First-principles data

formula & symmetry & system & experiment & method & remark & result \\
\hline
titanium dioxide (TiO2) & No. 60 & fixed GeO2 cell & TiO2 (Pbcn): optical gap = 3.18 eV (nanostructure, roughly, taken as an indirect gap, at an unstated temperature, by EELS and diffuse reflectance, on a nanocrystalline powder) & r²SCANh & - & calculated band gap 3.97 eV \\
lead zinc selenide (PbZnSe2) & No. 166 & - & - & PET-OMAD-S (machine-learned potential) & - & lowest optical phonon at the zone centre (negative if imaginary) 38.27 cm⁻¹ \\
SnSi3CGe3 & No. 8 & - & - & DFT-LDA & - & density of states within about 0.2 eV of the Fermi level 0.183 states/eV per atom \\
CaZnO2 & R3m & - & - & r²SCAN & doubtful: it includes the strain energy of another functional's geometry & formation energy -2.23 eV/atom \\
MoLu2N2O2 & No. 187 & at 2.5 GPa & - & GGA-PBE & - & lattice constant a 3.326 Å; lattice constant c 9.613 Å; density 9.123 g/cm³; mean distance to the nearest neighbour 2.149 Å; mean distance from the Lu site to its 6 nearest neighbours 2.342 Å \\
B20 RuGe & - & at 1.5 GPa & RuGe (cubic, P213) at ambient pressure: a = 4.85 Å & r²SCAN & - & lattice constant a 4.844 Å; density 10.15 g/cm³; mean distance to the nearest neighbour 2.448 Å; shortest distance from Ge to its first shell of neighbours 2.448 Å; longest distance from Ge to its first shell of neighbours 2.472 Å; change in volume -0.782 % \\
MgZnSn2O6 & R3 & - & - & rigid-ion Morse (force field) & - & shear modulus (Hill average) 64.31 GPa; Young's modulus (Hill average) 168.7 GPa; elastic constant C11 288.2 GPa; elastic constant C12 115.1 GPa; elastic constant C13 81.42 GPa; elastic constant C33 228.0 GPa \\
NaSbSeTe & R3m & - & - & PET-MAD-S 1.6 (machine-learned potential) & - & bulk modulus 32 GPa \\
SnSi5C2Ge4 & Cm & +2.4% uniaxial strain along [100] & - & GFN1-xTB (tight binding) & - & density of states within about 0.4 eV of the Fermi level 0.101 states/eV per atom; energy relative to the unstrained cell 3.001 meV/atom; uniaxial stress, positive in tension 2.097 GPa \\
GaIn2SeS3 & No. 156 & at 4.5 GPa & - & PBE+D3(BJ) & - & change in volume -8.867 % \\
rhombohedral barium titanate & - & under biaxial strain of +1.6% in the (0001) plane & - & PET-MAD-S 1.6 (machine-learned potential) & - & energy relative to the unstrained cell 5.939 meV/atom; mean in-plane stress, positive in tension 4.388 GPa \\
BiSbTe3 & No. 26 & biaxially strained by +1.6% in the (001) plane, cell otherwise fixed & - & PBE+D3(BJ) & - & mean distance to the nearest neighbour 2.959 Å; shortest distance from Sb to its first shell of neighbours 2.855 Å; longest distance from Sb to its first shell of neighbours 3.310 Å \\
ordered CdSe0.5Te0.5 & No. 115 & - & - & Stillinger-Weber (force field) & - & volume 30.7 Å³/atom \\
Cd5MgSe6 & P-3m1 & - & - & GGA-PBEsol & - & density 6.699 g/cm³; mean distance to the nearest neighbour 2.792 Å; lattice constant a 3.954 Å; lattice constant c 19.41 Å; mean distance from the Mg site to its 6 nearest neighbours 2.752 Å \\
Si2As2O & Cmc21 & - & - & SevenNet-0+D3(BJ) (machine-learned potential) & doubtful: it relaxed to a cell whose proportions differ from the given one's by over 8% & lowest optical phonon at the zone centre (negative if imaginary) 53.08 cm⁻¹ \\
HfNI & - & sheet, -1% biaxial strain in its plane & - & HSEsol & - & calculated band gap 1.69 eV \\
HfNbMo2 intermetallic & No. 10 & - & - & PET-MAD-S 1.6 (machine-learned potential) & - & bulk modulus 152 GPa \\
PtIn4 intermetallic & No. 229 & - & - & GGA-PBEsol & - & lowest optical phonon at the zone centre (negative if imaginary) -37.15 cm⁻¹ \\
barium copper tungsten oxide (Ba2CuWO6) & No. 87 & - & - & r²SCAN & - & largest spin moment on one atom 0.693 μB \\
ordered InSe0.75S0.25 & No. 156 & - & - & r²SCAN+rVV10 & - & bulk modulus 29 GPa \\
lead tin niobium oxide (Pb2SnNb3O9) & No. 164 & under biaxial strain of +0.8% in the (0001) plane & - & PET-OMAD-S (machine-learned potential) & - & volume 13.2 Å³/atom \\
ordered Si0.5Ge0.5 & No. 40 & -1.6% axial strain in the [100] direction & Si0.5Ge0.5 (diamond-type random alloy, Fd-3m): highest zone-centre phonon = 490 cm⁻¹ (film, 300 K, Raman scattering) & PET-MAD-S 1.6 (machine-learned potential) & without LO-TO splitting & highest zone-center phonon 482 cm-1 \\
PtPdSi2 & Pmc21 & - & - & GGA-PBE & - & density of states within about 0.4 eV of the Fermi level 0.260 states/eV per atom; energy relative to the P21/m order 12.52 meV/atom \\
SnCdSe2 & - & sheet & - & r²SCAN+D3(BJ) & doubtful & ionization potential 5.69 eV \\